GaTi4Ge (space group P-6m2)
functional: PBEsol
single-crystal elastic constant C33: 242.6 GPa
single-crystal elastic constant C44: 74.53 GPa
Poisson's ratio νH in the Hill approximation: 0.269
polycrystalline longitudinal sound velocity: 6.296 km/s
shear sound speed (polycrystalline): 3.539 km/s
Debye temperature ΘD from the average sound velocity: 471.5 K

Ba2TlKBr6 (space group R3)
functional: r²SCAN+rVV10
atomic volume: 41.4 Å³/atom

ZnBeTe2 (space group Pmc21)
functional: PET-OMAD-S+D3(BJ) (machine-learned potential)
compression modulus: 59 GPa

Al2InN3 (space group I-4m2), P = 10 GPa
functional: ωB97X
computed energy gap: 8.45 eV

Ga2CuAuTe4 (space group I-42m)
functional: HISS
average electron effective mass: 0.08 m_e

BiTaCs2O6 (space group Fm-3m)
functional: LDA
N(E) within ~0.2 eV of EF: 0.490 states/eV per atom

Pd4Ag3 (space group I4/mmm)
functional: LDA
N(E) within ~0.2 eV of EF: 0.859 states/eV per atom

Cu2SrGe (space group R-3m), lattice fixed to that of SrCu2Sn
functional: r2SCAN
electrical resistivity at 300 K: 36.9 μΩ-cm

PdAu2Zn (space group I-4m2)
functional: PBEsol
ΔHf: -0.27 eV atom⁻¹

MgSn4Se2Te3 (space group R3m)
functional: r2SCAN
remark: without LO-TO splitting
highest-frequency Γ mode without LO–TO splitting: 202 cm-1

AlTe (space group R-3m), started as C2/m
functional: r²SCAN+D3(BJ)
remark: doubtful: two programs disagree under rev-vdW-DF2
c-axis lattice thermal conductivity at 300 K: 1.503 W/(m K)

SnLi2O3 (space group Cmmm), uniaxially strained by +2.4% along [100], zero transverse strain
functional: PET-OMat-S (machine-learned potential)
lowest zone-center optical phonon frequency (negative if imaginary): 206.9 cm-1

ScSb2SeS3Br (space group Cm)
functional: r2SCAN
crystallographic density Dx: 4.441 g/cm^3
average nearest-neighbor distance ⟨dNN⟩: 2.672 Å
cell length a: 12.77 Å
lattice parameter b: 3.785 Å
c lattice constant: 9.580 Å
β (conventional cell): 118.6 deg

Pd2La2GeAs (space group P-6m2), P = 1 GPa
functional: r²SCAN+D3(BJ)-ATM+SOC
N(E) within ~0.2 eV of EF: 0.541 states/eV per atom

PbZr2GeS6Se2 (space group Cm)
functional: r²SCAN+D3(BJ)
computed energy gap: 0.69 eV

Cd6Se3TeS2 (space group P31m)
functional: r2SCAN
orientationally averaged effective hole mass (harmonic average): 0.338 m_e
ω_max(Γ) of the simulation cell: 271.7 cm-1
excess enthalpy over a mechanical mixture of P3m1 Cd2SeTe and P3m1 Cd2SeS: -3.973 meV atom⁻¹

CrSbF6 (space group R-3), +3% shear, axes [1-100] and [0001]
functional: r2SCAN
remark: doubtful: it relaxed to a cell whose proportions differ from the given one's by over 8%; without LO-TO splitting
highest-frequency Γ mode without LO–TO splitting: 565 cm-1

solid hydrogen peroxide (HO), P = 6 GPa
functional: MGGAC
computed energy gap: 6.10 eV

Sn3Ge2Si (space group P3m1)
functional: PBEsol
Debye temperature ΘD from the average sound velocity: 275.1 K

InYF4 (space group C2/c), lattice fixed to that of ScInF4
functional: r²SCAN+SOC
computed smallest direct gap: 2.560 eV

Nb2InC (space group R3m)
functional: PET-MAD-S 1.6 (machine-learned potential)
ΔHf: -0.53 eV atom⁻¹

CsCl-type PdLi
functional: PET-OMAD-S (machine-learned potential)
atomic volume: 12.7 Å³/atom
lab value: volume 13.31 Å³/atom (diffraction)

Cr2Ta2C3 (space group C2/m)
functional: PBEsol
N(E) within ~0.2 eV of EF: 0.476 states/eV per atom

ZnTe (space group F-43m), -0.8% uniaxial strain along [111]
functional: PBEsol+D3(BJ)
strain energy per atom: 0.471 meV atom⁻¹
uniaxial tensile stress (negative in compression): -0.678 GPa